Within PBEsol, CuPt-ordered In₀.₅Ga₀.₅Sb (R3m, #160) is found to have an atomic volume of 31.6 Å³/atom. Within PBE, CaPbZr₂O₆ (Pmm2, #25) is found to have an atomic volume of 14.8 Å³/atom. InAuSb₂ (P-4m2, #115) was studied in MACE-MPA-0 (machine-learned potential), where its atomic volume equals 32.9 Å³/atom. Ti₂CO₂ (I4/mmm, #139) (at 6 GPa) was studied in PBE+D3(BJ), where its atomic volume equals 11.4 Å³/atom. Within PET-MAD-S 1.6 (machine-learned potential), ordered Ga₀.₅Al₀.₅As (Cm, #8) (P3m1 order) is found to have an atomic volume of 22.9 Å³/atom. ordered SnS₁.₇₅Te₀.₂₅ (P3m1, #156) (-1.5% biaxial strain in the (0001) plane) was studied in r2SCAN+D3(BJ), where its atomic volume equals 23.6 Å³/atom. Within PET-OMAD-S+D3(BJ) (machine-learned potential), AlPS₂Te₂ (C2, #5) (+3% biaxial strain in the (001) plane) is found to have an atomic volume of 26.8 Å³/atom. Lu₂CoRu₅B₄ (Cmmm, #65) (+1% biaxial strain in the (010) plane) was studied in AM05, where its atomic volume equals 12.5 Å³/atom. ordered Ge₀.₇₅Si₀.₂₅ (P-4m2, #115) was studied in Tersoff (force field), where its atomic volume equals 21.9 Å³/atom. ordered Cd₀.₅Hg₀.₅Te (P3m1, #156) was studied in PBEsol, where its atomic volume equals 34.5 Å³/atom. Sn3Si (R3m) was studied in GFN1-xTB (tight binding), where its atomic volume equals 30.7 Å³/atom. Measurements on AlF3 (R-3c) find a volume of 10.92 Å³/atom (diffraction). α-aluminum fluoride (R-3c, #167) was studied in PBEsol, where its atomic volume equals 11.0 Å³/atom. Within PBE, Rb2PbCdCl6 (P4/mmm) (at 3 GPa) is found to have an atomic volume of 30.9 Å³/atom. Measurements on PbSnO3 (Fd-3m) find a volume of 15.39 Å³/atom (diffraction). Within PBE, cubic perovskite lead metastannate is found to have an atomic volume of 14.4 Å³/atom. Within PBEsol, VRu₂IrO₈ (Imm2, #44) (at 10 GPa) is found to have an atomic volume of 9.9 Å³/atom. Within rigid-ion Morse (force field), ZrSi2O6 (C222) (-1.5% biaxial strain in the (100) plane) is found to have an atomic volume of 17.5 Å³/atom. SnCdZn₄O₆ (Cm, #8) was studied in SevenNet-l3i5 (machine-learned potential), where its atomic volume equals 14.1 Å³/atom. Experimentally, ZrSiO4 (I41/amd) at ambient pressure has a volume of 10.88 Å³/atom (diffraction). zirconium silicate (R-3m, #166) (at 4 GPa) was studied in PET-OMat-S (machine-learned potential), where its atomic volume equals 21.9 Å³/atom. When GeS (Pnma) is measured, the volume is 20.48 Å³/atom (diffraction). germanium monosulfide (R3m, #160) was studied in PW91, where its atomic volume equals 20.8 Å³/atom. GeSi₂ (P-3m1, #164) was studied in GFN1-xTB (tight binding), where its atomic volume equals 22.6 Å³/atom. BaSrPdO₃ (Imm2, #44) (at 6 GPa) was studied in MACE-MPA-0 (machine-learned potential), where its atomic volume equals 15.9 Å³/atom. When unstrained C (Fd-3m) is measured, the volume is 5.67 Å³/atom (323 K, diffraction). C (Fd-3m) (-0.5% biaxial strain in the (111) plane) was studied in PBE, where its atomic volume equals 5.6 Å³/atom. Measurements on RbF (Fm-3m) find a volume of 22.43 Å³/atom (diffraction). Within revPBE, rock-salt rubidium fluoride (Fm-3m, #225) is found to have an atomic volume of 25.5 Å³/atom. CaMgSn₂ (P4/mmm, #123) was studied in PET-OMat-S (machine-learned potential), where its atomic volume equals 25.9 Å³/atom. CaLiBi (P4/nmm, #129) was studied in r2SCAN, where its atomic volume equals 26.5 Å³/atom. Experiment gives unstrained Ta5Si3 (I4/mcm) a volume of 15.76 Å³/atom (diffraction). gamma-pentatantalum trisilicide (+1% biaxial strain in the (0001) plane) was studied in PBE, where its atomic volume equals 16.4 Å³/atom. Within PBEsol, Pt₃CoGe₂Si₂ (Pm, #6) is found to have an atomic volume of 14.6 Å³/atom. In4Ga2P3As3 (Cm) was studied in PET-MAD-S 1.6 (machine-learned potential), where its atomic volume equals 25.1 Å³/atom. When K2AgF4 (Cmce) is measured, the volume is 17.95 Å³/atom (200 K, diffraction). K2AgF4 (Cmmm) was studied in PBE, where its atomic volume equals 19.7 Å³/atom. K₂PtC₂ (P-3m1, #164) was studied in SCAN, where its atomic volume equals 23.6 Å³/atom. Within LDA, ScAlN2 (P-6m2) is found to have an atomic volume of 11.3 Å³/atom. In the lab, unstrained ZrO2 (P21/c) shows a volume of 11.72 Å³/atom (diffraction). monoclinic zirconia (-3% biaxial strain in the (001) plane) was studied in PET-OMAD-S (machine-learned potential), where its atomic volume equals 11.3 Å³/atom.